First-principles data

Formula	Symmetry	System	Functional	V/N [Å³ per atom]	lab value
Mg2SnSe4	Fd-3m	(001) in-plane biaxial strain of -0.8%	PBEsol	24.4	-
Pb4SSeTe2	C2/m	-	AM05	30.7	-
NaAuC2	P4/mmm	+1% biaxial strain in the (001) plane	HSE06	19.1	-
zincblende cadmium(II) selenide	F-43m	-	bond-order (force field)	27.6	CdSe (P63mc): volume 28.05 Å³/atom (diffraction)
ordered SnS0.75Te0.25	Cmmm	P = 6 GPa	SG4	23.1	-
Ag5Ni4	I4/mmm	-	PBEsol	13.8	-
Au2SnBi	P-6m2	P-6m2 order with 100% unlike pairs	PET-OMat-S (machine-learned potential)	25.3	-
gray antimony (Sb)	-	-	BEEF-vdW	33.6	volume 29.99 Å³/atom (78 K, diffraction)